{"formula": "GeP", "case": "two-dimensional (2D) nanosheet", "xc": "rev-vdW-DF2", "ionization energy [eV]": 5.78}
{"formula": "Nb2Ti6Si7Ge", "sg": "Pmmm, orthorhombic", "xc": "PET-MAD-S 1.6 (machine-learned potential)", "volume per atom [Å³/atom]": 15.0}
{"formula": "Cu2SbBr", "sg": "P3m1, trigonal", "xc": "LDA", "volume per atom [Å³/atom]": 22.6}
{"formula": "Fe2Co2PtNi3", "sg": "P4mm, tetragonal", "xc": "MACE-MPA-0 (machine-learned potential)", "volume per atom [Å³/atom]": 11.9}
{"formula": "CoNiSi4", "sg": "P4/mmm", "case": "+1.5% biaxial strain in the (001) plane", "xc": "GFN1-xTB (tight binding)", "strain energy Es [meV atom⁻¹]": 2.412, "average in-plane stress (tensile positive) [GPa]": 1.987}
{"formula": "K2PbF6", "sg": "Fm-3m, cubic", "xc": "PET-OMat-S (machine-learned potential)", "volume per atom [Å³/atom]": 19.0}
{"formula": "Cs2Pb2Cl3Br3", "sg": "P-4m2", "xc": "PBEsol", "computed electronic band gap [eV]": 1.61, "experiment": "CsPbBr1.5Cl1.5 (alloy, Pnma): band gap = 2.6 eV (diffuse reflectance)"}
{"formula": "cassiterite (SnO2)", "case": "+2.25% shear deformation between [100] and [001]", "xc": "PBE+SOC", "lowest zone-center optical phonon frequency (negative if imaginary) [cm^-1]": 109.1}
{"formula": "FeBr2", "case": "two-dimensional (2D) nanosheet, biaxially strained in plane by +4%", "xc": "PBE", "density of states within about 0.2 eV of the Fermi energy [states/eV per atom]": 1.166, "spin polarization around the Fermi energy [%]": -100, "maximum spin magnetic moment on a single atom [Bohr magnetons]": 3.519, "strain energy Es [meV atom⁻¹]": 19.37, "avg. in-plane σ2D (tension > 0) [N/m]": 1.472}
{"formula": "Ga2Al2SnO8", "sg": "C2/m, monoclinic", "case": "+2% equibiaxial strain in (100)", "xc": "r²SCAN", "strain energy Es [meV atom⁻¹]": 9.486, "average in-plane stress (tensile positive) [GPa]": 6.726}
{"formula": "Ta5W2C7", "sg": "R-3m, rhombohedral", "xc": "PET-OMat-S (machine-learned potential)", "remark": "without LO-TO splitting", "highest phonon wavenumber at q = 0 (without LO–TO splitting) [cm^-1]": 660}
{"formula": "Mg2Zn3S5", "sg": "R3m", "xc": "PBEsol", "cell parameter a [Å]": 3.863, "c-axis length [Å]": 47.58, "volumetric mass density [g/cm^3]": 3.282, "mean NN distance [Å]": 2.349, "minimum distance from Mg to its nearest neighbors [Å]": 2.398, "maximum first-shell bond length around magnesium [Å]": 2.450}
{"formula": "Ni4Si3Ge", "sg": "Pm", "case": "+2% uniaxial strain along [100]", "xc": "PET-MAD-S 1.6 (machine-learned potential)", "strain energy Es [meV atom⁻¹]": 1.764, "tension-positive uniaxial stress [GPa]": 2.295}
{"formula": "RuIrO4", "sg": "Cmmm, orthorhombic", "case": "-2.4% equibiaxial strain in (010)", "xc": "PBEsol", "density of states within about 0.2 eV of the Fermi energy [states/eV per atom]": 0.454, "strain energy Es [meV atom⁻¹]": 29.79, "average in-plane stress (tensile positive) [GPa]": -19.67}
{"formula": "Ag5CuSn2", "sg": "Pm, monoclinic", "xc": "LDA", "density of states within about 0.2 eV of the Fermi energy [states/eV per atom]": 0.263}
{"formula": "In5GaSb6", "sg": "C2/m, monoclinic", "case": "+2.4% shear deformation between [010] and [001]", "xc": "r²SCAN", "strain energy Es [meV atom⁻¹]": 0.683, "shear component of the stress tensor [GPa]": 0.307}
{"formula": "Zn2STe", "sg": "P3m1, trigonal", "xc": "PBE", "cell parameter a [Å]": 4.112, "c-axis length [Å]": 6.755, "volumetric mass density [g/cm^3]": 4.875, "mean NN distance [Å]": 2.443, "minimum distance from S to its nearest neighbors [Å]": 2.352, "maximum first-shell bond length around sulfur [Å]": 2.467}
{"formula": "Fe8Ni4As5", "sg": "I4/m, tetragonal", "xc": "PBE", "cell parameter a [Å]": 9.009, "c-axis length [Å]": 5.228}
{"formula": "honeycomb Na2IrO3", "case": "ε_[010] = -1.2%, uniaxial", "xc": "SevenNet-0 (machine-learned potential)", "strain energy Es [meV atom⁻¹]": 0.565, "tension-positive uniaxial stress [GPa]": -1.274}
{"formula": "TlGaSeTe", "sg": "P-3m1", "xc": "LDA", "density of states within about 0.2 eV of the Fermi energy [states/eV per atom]": 0.117}
{"formula": "BaSrHf2O6", "sg": "Pmm2, orthorhombic", "xc": "PBE", "volume per atom [Å³/atom]": 14.6}
{"formula": "ZrPtS2Se2", "case": "two-dimensional (2D) nanosheet, in-plane uniaxial ε = +3%, ⊥ shortest lattice translation", "xc": "TPSS", "remark": "doubtful", "ionization energy [eV]": 5.47}
{"formula": "ScYAl2N4", "sg": "P2/m, monoclinic", "case": "-4.5% biaxial strain in (010), no Poisson relaxation", "xc": "PBEsol", "computed electronic band gap [eV]": 0.24}
{"formula": "PtPdSi2", "sg": "Pmc21, orthorhombic", "case": "ε_[010] = -0.75%, uniaxial", "xc": "PBE", "cell parameter a [Å]": 3.566, "unit-cell edge length b [Å]": 6.034, "c-axis length [Å]": 5.645, "volumetric mass density [g/cm^3]": 9.777, "mean NN distance [Å]": 2.446, "minimum distance from Si to its nearest neighbors [Å]": 2.428}